First-principles data

compound	symmetry	case	method	remark	result	measured
Sb2Te3	R-3m	-	PBE+D3(BJ)	-	lowest Γ-point phonon frequency excluding acoustic modes (imaginary reported as negative) 52.01 cm⁻¹	-
PTeSbSe2	-	sheet	HSE06 hybrid DFT	doubtful: the step to a band edge, which was taken from another method's bands, may not hold here	calculated band-gap energy 0.43 eV	-
TbNi2Sn3	Pbcm	-	DFT (PBE)	-	enthalpy of formation -0.45 eV per atom	-
ScNi6C2Te2	Pm	-1.2% (100) biaxial strain	DFT (PBEsol)	-	mean atomic volume 14.1 Å3/atom	-
D022 TaPd3	I4/mmm	-	r2SCAN+rVV10	-	near-Fermi-level density of states (DOS, window half-width ≈ 0.2 eV) 0.333 states/eV per atom; average Fermi velocity 5.635 10⁵ m/s	-
In3AlN4	Cm	-	DFT (PBEsol)	-	mass density 6.314 g cm⁻³; mean nearest-neighbor separation 2.019 Å; cell length a 12.56 Å; unit-cell parameter b 3.413 Å; unit-cell parameter c 5.930 Å; conventional unit cell angle β 117.9 °	-
caesium hexachloroplatinate	Fm-3m	+1.5% [001] uniaxial strain	GW (G0W0@PBE)	-	calculated direct band gap 4.474 eV	unstrained Cs2PtCl6 (Fm-3m): optical gap = 2.16 eV (powder)
Fe2Co2PtNi	P4mm	-	DFT (PBE)	-	cell length a 2.869 Å; unit-cell parameter c 8.837 Å; mass density 11.04 g cm⁻³; mean nearest-neighbor separation 2.456 Å; shortest center-to-vertex distance in the Ni coordination polyhedron 2.400 Å; longest Ni–neighbour distance in the first coordination sphere 2.869 Å	-
skutterudite LaFe4As12	-	-	DFT (PBE)	-	mass density 7.136 g cm⁻³; mean nearest-neighbor separation 2.415 Å; cell length a 8.373 Å; mean As-site bond distance (CN = 4) 2.494 Å	a = 8.325 Å
cinnabar (mercuric sulfide)	-	-3% biaxial strain in (0001), no Poisson relaxation	PBE+D3(BJ)	-	lowest Γ-point phonon frequency excluding acoustic modes (imaginary reported as negative) 35.06 cm⁻¹	-
L10 NiPt	-	-	CHGNet 0.3.0 (machine-learned potential)	-	lowest Γ-point phonon frequency excluding acoustic modes (imaginary reported as negative) 115.3 cm⁻¹	-
SnGeSi4N8	Pm	+0.5% (001) biaxial strain	DFT (PBE)	-	cell length a 7.918 Å; unit-cell parameter b 3.050 Å; unit-cell parameter c 7.999 Å; mass density 4.110 g cm⁻³; mean nearest-neighbor separation 1.770 Å; shortest center-to-vertex distance in the Ge coordination polyhedron 1.873 Å	-